formula	symmetry	case	method	remark	result	experimental value
ordered ZnS0.5Se0.5	P3m1	+0.8% biaxial strain in the (0001) plane	SevenNet-0 (machine-learned potential)	without LO-TO splitting	top zone-centre optical mode 259 1/cm	-
rock salt HfN	Fm-3m	at 12 GPa	PBEsol	-	compression modulus 345 GPa	HfN (Fm-3m) at ambient pressure: bulk modulus = 260 GPa
half-Heusler ScNiSb	-	-1.2% uniaxial strain along [001]	PET-OMat-S+D3(BJ) (machine-learned potential)	-	average lattice thermal conductivity at 300 K 15.97 W/m·K; phonon thermal conductivity perpendicular to the c-axis at 300 K 15.77 W/m·K; lattice contribution to the c-axis thermal conductivity at 300 K 16.38 W/m·K; mean κ_lat of the monoisotopic crystal at T = 300 K 16.54 W/m·K	unstrained ScNiSb (F-43m): thermal conductivity = 8.1 W/(m K) (295 K, measured total)
ordered Mg0.75Cd0.25Se	P-43m	-	PBEsol	-	E_form -1.0 eV atom⁻¹	-
Ru3OsAl4	Im-3m	-	PET-OMAD-S (machine-learned potential)	-	atomic volume 13 Å³/atom	-
LiF	Fm-3m	-	GW (G0W0 from LDA)	-	computed bandgap 14.0 eV	band gap = 14.2 eV
ordered Ge0.25Si0.75	P3m1	+0.8% biaxial strain in the (0001) plane	Tersoff (force field)	-	E_strain 1.693 meV per atom; average in-plane normal stress (+ tensile, − compressive) 1.625 GPa	-
Al2GaN3	I4/mmm	on the lattice of Sc2GaN3	LDA	-	hole conductivity effective mass (directional harmonic mean) 0.747 m_0	-